Calculations on Al3PAs2 (space group I-4m2) with MN15 yield a volume per atom of 21.7 A^3/atom. Calculations on ordered TiGe0.4Si0.6 (space group P2/m) with MACE-MPA-0 (machine-learned potential) (remark: without LO-TO splitting) yield a highest Γ-point phonon frequency of 347 cm⁻¹. With HSE06+BSE, we obtain for LaAlHfO5 (space group C2/c) a spectral reflectance at 589 nm of 11.61 % and a refractive index n (λ = 589 nm) of 2.034. With PET-OMAD-S (machine-learned potential), we obtain for SrIr2Si2 (space group I4/mmm) (ε_[100] = +1.5%, uniaxial) a volume per atom of 17.6 A^3/atom. Calculations on YCu2AlCd (space group I4mm) (pressure: 5 GPa) with r2SCAN yield a calculated E_gap of 0.00 eV. Calculations on C4H4S2 (space group P21) with r2SCAN+D3(BJ) yield an E_f of 0.18 eV atom⁻¹. With SevenNet-0 (machine-learned potential), we obtain for Sn3CdO4 (space group R-3m) an E_f of -0.89 eV atom⁻¹. With HISS, we obtain for Y2Cu4As5 (space group I4/mmm) a calculated E_gap of 0.00 eV. Calculations on HfPtNi4 (space group F-43m) with PET-OMAD-S (machine-learned potential) yield a volume per atom of 12.4 A^3/atom. Calculations on IrCoGa2 (space group P4/mmm) with rSCAN yield an electronic DOS in a window of about ±0.2 eV centered on the Fermi energy of 0.287 states/eV per atom, a Fermi-surface average of v_F of 6.034 10⁵ m/s, a spin polarization ratio near the Fermi energy of 23.68 % and a maximum site-projected spin moment of 0.795 μ_B. With SCAN+rVV10, we obtain for Fe5Ni3 (space group I4/mmm) (remark: doubtful: it includes the strain energy of another functional's geometry) an E_f of -0.04 eV atom⁻¹. Calculations on a sheet of ScGeBiTe4 (+1% biaxial strain in its plane) with HSE06 (remark: doubtful) yield a CBM depth below vacuum of 5.02 eV. Calculations on Ag8SbP2 (space group C2/m) with PET-OMat-S (machine-learned potential) yield a wavenumber of the lowest-lying optical phonon at the Brillouin zone centre (negative if imaginary) of 14.21 cm⁻¹. With PET-OMat-S (machine-learned potential), we obtain for CoIn2 (space group Fddd) a volume per atom of 18.7 A^3/atom. Experimentally, CoIn2 (Fddd) has a volume of 18.46 Å³/atom (diffraction). Calculations on YAgSe2 (space group C2/m) (on the lattice of YAgS2) with r2SCAN yield a m_h* (harmonic average over directions) of 0.388 m₀. With r2SCAN, we obtain for Co2BC3 (space group Fmmm) (remark: doubtful) a magnetic moment of 0.40 μB/atom. Calculations on TiTa5NiPt (space group Pmm2) with PBEsol yield an electronic DOS in a window of about ±0.2 eV centered on the Fermi energy of 0.660 states/eV per atom. With r2SCAN, we obtain for NaEuAg2Cu2Ge4 (space group C222) a wavenumber of the lowest-lying optical phonon at the Brillouin zone centre (negative if imaginary) of 48.43 cm⁻¹. Calculations on ScSb3S3Te3 (space group Pm) with HSE06+D3(BJ) (remark: doubtful: it includes the strain energy of another functional's geometry) yield an E_f of -0.59 eV atom⁻¹. With CHGNet 0.3.0 (machine-learned potential), we obtain for BaFeCoP2O8 (space group R3) a polycrystalline shear modulus in the Voigt-Reuss-Hill approximation of 22.03 GPa, a modulus of elasticity (Hill average) of 57.97 GPa, an elastic modulus C11 of 107.2 GPa, an elastic modulus C12 of 55.32 GPa, an elastic modulus C13 of 31.89 GPa and an elastic modulus C33 of 56.31 GPa. Calculations on Nb2TiMo (space group P4/mmm) (+1% strain along the [001] axis, no transverse cell relaxation) with PBEsol yield an electronic DOS in a window of about ±0.2 eV centered on the Fermi energy of 1.348 states/eV per atom, a Fermi-surface average of v_F of 3.949 10⁵ m/s, a strain energy of 0.660 meV/atom and an axial stress under uniaxial loading (tensile positive) of 2.323 GPa. Calculations on Al2In6P2Sb5As (space group Cm) with PBEsol yield an E_f of -0.11 eV atom⁻¹. With PBEsol, we obtain for W2Pt2S6TeSe (space group Cm) a ⟨d⟩ from the W site to its 5 NNs of 2.430 Å. Calculations on ZrPt2Se6 (space group C2/m) with PET-MAD-S 1.6+D3(BJ) (machine-learned potential) yield an E_f of -0.80 eV atom⁻¹.